Calculated properties

Within CHGNet 0.3.0 (machine-learned potential), Nb2MoO8 (space group Cmm2) is found to have a volume of 15 Å³ per atom.

Within PBEsol, Mn3FePd4 (space group P2/m) (biaxially strained by -0.5% in the (001) plane) is found to have a volume of 14 Å³ per atom.

Within PBEsol, BaZn3Si (space group P4/nmm) is found to have a volume of 20 Å³ per atom.

Within r²SCAN, Cd5PbS3Se3 (space group P3m1) is found to have a volume of 29 Å³ per atom.

Cs2LiYI6 (space group Fm-3m) (+1% uniaxial strain parallel to [110]) was studied in B1WC, where its volume equals 41 Å³ per atom.

MgAg2MnO4 (space group P2/m) (biaxially strained by -0.75% in the (001) plane) was studied in HSE06, where its volume equals 12 Å³ per atom.

TaCo2 (space group Cmcm) was studied in PET-OMat-S (machine-learned potential), where its volume equals 13 Å³ per atom. As measured, TaCo2 (Fd-3m) has a volume of 12.59 Å³/atom (diffraction).

Within r²SCAN+rVV10+SOC, ScInS2 (space group P6_3/mmc) (biaxially strained by -0.5% in the (10-10) plane) is found to have a volume of 22 Å³ per atom.

Within PBEsol, Pd2Cu2Ag3 (space group Cm) (biaxially strained by +3% in the (010) plane) is found to have a volume of 15 Å³ per atom.

ZrNb2Si2C5 (space group P3m1) (P3m1-type order, 40% pairs of dissimilar atoms) was studied in r²SCAN, where its volume equals 13 Å³ per atom.

Within MACE-MPA-0 (machine-learned potential), CsLuCdTe3 (space group Cmcm) is found to have a volume of 38 Å³ per atom. Experiment gives it a volume of 36.40 Å³/atom (293 K, diffraction).

Within PBEsol, Nb3Au2 (space group I4/mmm) (+1.5% uniaxial strain parallel to [001]) is found to have a volume of 17 Å³ per atom. In experiments on unstrained Nb3Au2 (I4/mmm), the volume is 17.34 Å³/atom (diffraction).

L10 FePt (space group P4/mmm) (at 8 GPa) was studied in WC, where its volume equals 13 Å³ per atom. When FePt (P4/mmm) at ambient pressure is measured, the volume is 13.70 Å³/atom (diffraction).

Within MACE-MPA-0 (machine-learned potential), Ba2Pd3P3 (space group Immm) is found to have a volume of 21 Å³ per atom.

Pb2CdSn2S5 (space group R-3m) was studied in HSE06, where its volume equals 24 Å³ per atom.

CaCu3PdZn2 (space group Fmm2) was studied in SevenNet-0 (machine-learned potential), where its volume equals 16 Å³ per atom.

Within r²SCAN+rVV10, Ba2FePtN (space group P4/mmm) (at 4 GPa) is found to have a volume of 22 Å³ per atom.

Nb3CAs (space group Cmcm) was studied in r²SCAN+SOC, where its volume equals 15 Å³ per atom.

KScTe2 (space group R-3m) was studied in LDA, where its volume equals 30 Å³ per atom.

Ca4Ir2TiPtN4 (space group Fmmm) was studied in PBEsol, where its volume equals 16 Å³ per atom.

BaSn3O4 (space group P-62c) was studied in r²SCAN, where its volume equals 19 Å³ per atom.

Pb2ZnGe2O7 (space group P-42_1m) was studied in PBEsol, where its volume equals 15 Å³ per atom.

Ti2Al3Ru3 (space group R-3m) was studied in r²SCAN, where its volume equals 15 Å³ per atom.

Within HSE06, Cd3HgZn4Te8 (space group R3m) is found to have a volume of 32 Å³ per atom.

InSbS2 (space group R3m) (biaxially strained by +1.5% in the (0001) plane) was studied in r²SCAN+rVV10, where its volume equals 26 Å³ per atom.

ZnZrF6 (space group R-3) was studied in PBEsol, where its volume equals 16 Å³ per atom.

CrSi (space group Pm-3m) was studied in PBEsol, where its volume equals 12 Å³ per atom. Experimentally, CrSi (P213) has a volume of 12.33 Å³/atom (diffraction).

C12H8Br2AuN4 (space group P-1) (at 5 GPa) was studied in rVV10, where its volume equals 10 Å³ per atom.

TiSTe (space group P2/m) was studied in r²SCAN+rVV10, where its volume equals 23 Å³ per atom.

Within HSE06, PdIn6 (space group P4/mmm) is found to have a volume of 25 Å³ per atom.

Ni4Au3 (space group I4/mmm) was studied in BEEF-vdW (remark: doubtful: it relaxed to a cell whose proportions differ from the given one's by over 8%), where its volume equals 14 Å³ per atom.

Within r²SCAN, hexagonal La2O3 (space group P-3m1) is found to have a volume of 16 Å³ per atom. Experimentally, La2O3 (Ia-3) has a volume of 18.62 Å³/atom (diffraction).